| formula | space group | case | method | theoretical bandgap [eV] | measured |
|---|---|---|---|---|---|
| Zn4Mg4S5Se3 | R3m | - | HISS | 3.38 | - |
| Cu3Se2 | R32 | in the unit cell of Pd3Se2 | HSE06 | 0.00 | - |
| strontium disulfide (SrS2) | I4/mcm | at 1.5 GPa | r2SCAN | 1.69 | SrS2 (C2/c): band gap = 2.47 eV (nanostructure, diffuse reflectance) |
| PtPd5 | Cmmm | - | HSE06 | 0.00 | - |